Calculated properties

Within HSE06 hybrid DFT, cubic perovskite RbNbO$_3$ is found to have a calculated band gap of 2.58 eV. Within GGA-PBE, ZrPtSi2 (Pmn21) (-1.2% biaxial strain in the (010) plane) is found to have a density of states within about 0.2 eV of the Fermi level of 0.259 states/eV per atom, an energy relative to the unstrained cell of 3.334 meV/atom and a mean in-plane stress, positive in tension of -2.861 GPa. As2 Ga2 In1 Sb1 (P3m1, trigonal) (ε$_{biax}$ = +1.5% in the (0001) plane) was studied in GGA-PBEsol, where its energy relative to the unstrained cell equals 4.115 meV/atom and its mean in-plane stress, positive in tension equals 1.739 GPa. Within rVV10, As1 Br1 Mn2 (P3m1, trigonal) is found to have a magnetic moment of 0.00 μB per atom. Within GGA-PBE, Ag1 Li1 Nb2 O6 (R3, rhombohedral) (ε$_{biax}$ = +2.4% in the (0001) plane) (remark: doubtful) is found to have an electron effective mass of 2.05 electron masses. Bi1 S3 Sb1 (C2, monoclinic) (ε$_{biax}$ = +3.6% in the (100) plane) was studied in PBE+D3(BJ) (remark: doubtful: it relaxed to a cell whose proportions differ from the given one's by over 8%), where its electron effective mass equals 0.44 electron masses. alpha-quartz SiO$_2$ ((0001) biaxial strain, ε$_∥$ = +3.6%, ε$_⊥$ = 0) was studied in GGA-PBEsol (remark: without LO-TO splitting), where its highest zone-center phonon equals 1153 cm⁻¹. As measured, unstrained SiO2 (P3221) has a highest zone-centre phonon of 1157 cm⁻¹ (1.5 K, infrared reflectivity fit). Within vdW-DF2, As1 I1 Mg2 (R3m, rhombohedral) is found to have a calculated band gap of 0.59 eV. C2 Ti1 V1 (P4/mmm, tetragonal) was studied in PET-OMAD-S (machine-learned potential) (remark: without LO-TO splitting), where its highest zone-center phonon equals 679 cm⁻¹. Ni1 Pd1 (P-6m2, hexagonal) was studied in GGA-PBEsol, where its density of states within about 0.2 eV of the Fermi level equals 1.940 states/eV per atom, its mean Fermi velocity equals 2.180 10⁵ m/s, its spin polarisation near the Fermi level equals -81.78 % and its largest spin moment on one atom equals 0.852 μB. Within HSE06 hybrid DFT, Li1 Na2 S3 (Amm2, orthorhombic) (ε$_{biax}$ = -1% in the (001) plane) is found to have a calculated band gap of 1.60 eV. Within r2SCAN meta-GGA, Cl3 Fe1 (P6$_3$/mcm, hexagonal) is found to have a density of states within about 0.2 eV of the Fermi level of 0.389 states/eV per atom, a spin polarisation near the Fermi level of 48.06 % and a largest spin moment on one atom of 3.827 μB. In experiments on Cl3 Fe1 (R-3), the ordered moment is 4.3 μB (for Fe, 4.2 K). tetragonal BaO$_2$ was studied in PBE+D3(BJ) (remark: without LO-TO splitting), where its highest zone-center phonon equals 883 cm⁻¹. As measured, BaO2 (I4/mmm) has a highest zone-centre phonon of 843 cm⁻¹ (powder, Raman). Co1 Ni2 Si3 Zr3 (P3m1, trigonal) (ε$_{biax}$ = -2% in the (0001) plane) was studied in PET-MAD-S 1.6 (machine-learned potential), where its volume equals 16.4 Å³ per atom. HfNb4C2N3 (R3m) (-1.6% biaxial strain in the (0001) plane) was studied in GGA-PBEsol, where its strain normal to the (0001) plane equals 1.406 %. Within PBE+D3, Ge1 N4 Sn1 Zn2 (Pc, monoclinic) (ε$_{biax}$ = -1% in the (010) plane) is found to have an electron effective mass of 0.11 electron masses.